compound, symmetry, case, method, remark, computed energy gap [eV], experiment
SiCl3Br, "Pmn2_1, no. 31", -, HSE06+D3(BJ), -, 6.2, -
TaRuCoMg, F-43m, -, HISS, doubtful, 0.6, -
BaSi2, P4332, +1.5% uniaxial strain along [001], evGW0@r2SCAN, doubtful, 0.3, unstrained BaSi2 (phase not stated): band gap = 1.3 eV (approximate value)
palmierite-type Ba3Nb2O8, R-3m, -2.4% biaxial strain in the (0001) plane, GGA-PBEsol, -, 4.6, -
ordered CdSnAs0.5Sb1.5, "C2, no. 5", +3% [100] uniaxial strain, HSE, doubtful: the gap is so narrow that the bands may be crossed or inverted, 0.1, -
BTaO4, "F-43m, no. 216", -, SCAN, -, 5.3, -
Mg3BN3, "P4/mmm, no. 123", P = 15 GPa, HSE, -, 1.3, -
wurtzite BeO, "P6_3mc, no. 186", under biaxial strain of -1% in the (10-10) plane, WC, -, 7.7, "unstrained BeO (wurtzite, P63mc): band gap = 10.6 eV"
baddeleyite-type TiO2, "P2_1/c, no. 14", "+3% biaxial strain in (001), no Poisson relaxation", B3PW91, -, 4.2, unstrained TiO2 (phase not stated): band gap = 3.2 eV (bulk)
Ca2PbBr6, C2/m, -, r2SCAN+D3(BJ), -, 3.9, -
CrRu2, "I4/mmm, no. 139", -, HSE, -, 0.0, -
ordered Ga0.625Sc0.375N, "P3m1, no. 156", -, r²SCAN, -, 2.6, -
AuCuAsO4, "I-4, no. 82", -, HSE, "doubtful: a missing or small moment may come from starting with too little spin, or none", 0.0, -
MoPd4, "R-3m, no. 166", under biaxial strain of -0.75% in the (0001) plane, r²SCAN, -, 0.0, -
LaPd3Si, "P4mm, no. 99", -, LDA, -, 0.0, -
ZrRuCoAl, "F-43m, no. 216", -, HISS, -, 1.0, -
Ag2HgSiSe4, I-42m, +2.25% shear strain between [110] and [001], HSE, -, 0.9, -
RbK2LaCl6, "R3, no. 146", -, M05, -, 7.2, -
Mn6SSe2Te3, "Pm, no. 6", with the lattice vectors of Mg6SSe2Te3, HISS, -, 1.8, -
Au5Sn, P-1, -, r²SCAN, -, 0.0, "Au5Sn (R32): band gap = 0 eV (a metal, no gap)"
MgSnZn2Te4, "I-4, no. 82", -, HSE, -, 1.2, -
Ba2V2O7, "C2/m, no. 12", -, PBEsol0, -, 5.6, "Ba2V2O7 (P-1): band gap = 3.09 eV (powder, UV-visible absorption edge)"
Ba4GeAs, "P4/mmm, no. 123", -, r²SCAN, -, 0.0, -
CdPbPAs, I212121, on the lattice of CdSnPAs, LDA, -, 0.0, -
TiVS4, "P2/m, no. 10", with the lattice vectors of HfVS4, vdW-DF-C09, -, 0.0, -
Ba3SrTa2O9, "P-3m1, no. 164", -, vdW-DF-cx, -, 3.4, -
Rb2ZrClI3Br2, Cm, -, B3PW91, -, 3.4, -
YSc2InN4, "Pmmm, no. 47", -, GGA-PBEsol, -, 0.6, -
PdNiGaAl, "P4mm, no. 99", -, r²SCAN, -, 0.0, -
ordered Na0.5Li1.5BeTe2, "Cm, no. 8", -, HISS, -, 3.0, -
LaPt2Si, R-3m, -, GGA-PBEsol, -, 0.0, -
CaSc2O4, P21/m, -, HSE, -, 5.7, -